[r2SCAN+U] rutile-type NiF2: elastic stiffness constant C11 = 146 GPa, elastic stiffness constant C12 = 118 GPa, elastic stiffness constant C13 = 95.7 GPa, elastic stiffness constant C33 = 222 GPa, elastic stiffness constant C44 = 45.5 GPa, elastic stiffness constant C66 = 104 GPa; vs measured: C11 = 145 GPa (300 K, ultrasonic pulse superposition), C12 = 110.4 GPa (300 K, ultrasonic pulse superposition), C13 = 90.9 GPa (300 K, ultrasonic pulse superposition), C33 = 220.8 GPa (300 K, ultrasonic pulse superposition), C44 = 46.5 GPa (300 K, ultrasonic pulse superposition), C66 = 99.4 GPa (300 K, ultrasonic pulse superposition)
[r2SCAN] rhombohedral Li3YSe3 (lithium yttrium selenide) [R-3]: V_zz(Li) = -0.03 ×10²¹ V/m², asymmetry parameter of the electric field gradient at Li = 0.47, magnitude of e²qQ/h at the Li site = 0.029 MHz, highest ν_NQR(Li) = 0.015 MHz, V_zz(Y) = -0.68 ×10²¹ V/m², asymmetry parameter of the electric field gradient at Y = 0.00
[r2SCAN] monoclinic Na3IrF6 (sodium iridium fluoride) [P2_1/c]: number of 5d electrons per iridium atom in filled states = 7.0, occupied Ir 5d band centre relative to the VBM = -1.79 eV, number of 2p electrons per fluorine atom in filled states = 5.7, occupied F 2p band centre relative to the VBM = -4.95 eV
[r2SCAN] tetragonal intermetallic CaScZn2 [P4/mmm]: mean Bader basin volume V_Bader of Ca = 13.8 Å^3, mean Bader basin volume V_Bader of Sc = 13.8 Å^3, mean Bader basin volume V_Bader of Zn = 28.0 Å^3
[r2SCAN] Mg3Cu8Ge [R3m]: Bader partial charge averaged over Mg sites = 1.58 e, Bader partial charge averaged over Cu sites = -0.54 e, Bader partial charge averaged over Ge sites = -0.45 e
[r2SCAN+rVV10] tetragonal CuIn3Sb2Te2 [P-4m2]: CBM effective mass = 0.03 m_0
[r2SCAN shifted to the HSE06 gap] rhombohedral Sc3SnS6 (scandium tin sulfide) [R-3]: n_∞ = 2.93, ε_inf = 8.61, optical constant n at 589 nm = 3.13, double refraction at long wavelengths = 0.279, 589 nm birefringence = 0.599, E_onset (direct absorption, α = 1/μm) = 1.02 eV
[r2SCAN] monoclinic intermetallic MnNi4Cu [P2_1/m]: PDOS(E_F) of manganese 3d orbitals per eV per atom of Mn = 0.27, PDOS(E_F) of nickel 3d orbitals per eV per atom of Ni = 0.77, PDOS(E_F) of copper 3d orbitals per eV per atom of Cu = 0.18
[r2SCAN shifted to the HSE06 gap] trigonal CsNaHgF6 (cesium sodium mercury fluoride) [P312]: theoretical energy difference ΔE (absorption onset minus band gap) = 0.02 eV, E_onset (direct absorption, α = 10/μm) = 3.51 eV, absorption coefficient at 589 nm from direct transitions = 0.00 per μm, photovoltaic efficiency limit of a 0.5 μm film from direct optical transitions = 4.6 %
[r2SCAN+rVV10 shifted to the HSE06 gap] RbTl2USe4 [P2/m]: index of refraction at 589 nm for light polarized perpendicular to the ab-plane = 2.84, refractive index n_b at 589 nm = 3.15, refractive index n_a at 589 nm = 3.37
[r2SCAN] monoclinic BaBiAlO4 (barium bismuth aluminum oxide) [P2_1/m]: energy separation ΔE to the next valence band = 0.00 eV
[r2SCAN+rVV10] monoclinic Ba6PtP2 (barium platinum phosphide) [C2/m]: B_0 = 15 GPa